Calculated properties

Within PBE+D3(BJ), SnPtS3Se (space group P3m1, no. 156) ((0001) in-plane biaxial strain of -0.8%) is found to have a cell volume per atom of 21.0 Å³ per atom.
SnGeO3 (space group C2/m, no. 12) ((001) in-plane biaxial strain of -0.75%) was studied in rev-vdW-DF2, where its cell volume per atom equals 13.7 Å³ per atom.
Within r2SCAN, CoCu2 (space group Fm-3m) is found to have a cell volume per atom of 14.1 Å³ per atom.
Within r2SCAN, rock salt ScN (space group Fm-3m, no. 225) is found to have a cell volume per atom of 11.4 Å³ per atom. Experiment gives ScN (Fm-3m) a volume of 11.39 Å³/atom (diffraction).
Ni4N (space group Pm-3m) was studied in LDA, where its cell volume per atom equals 9.6 Å³ per atom.
MgCu2-type SrAl2 was studied in revTPSS, where its cell volume per atom equals 23.2 Å³ per atom.
Within r2SCAN, In4PN3 (space group P-43m, no. 215) is found to have a cell volume per atom of 17.9 Å³ per atom.
FePt2Ni4 (space group R-3m, no. 166) ((0001) in-plane biaxial strain of -2.4%) was studied in PBE, where its cell volume per atom equals 12.4 Å³ per atom.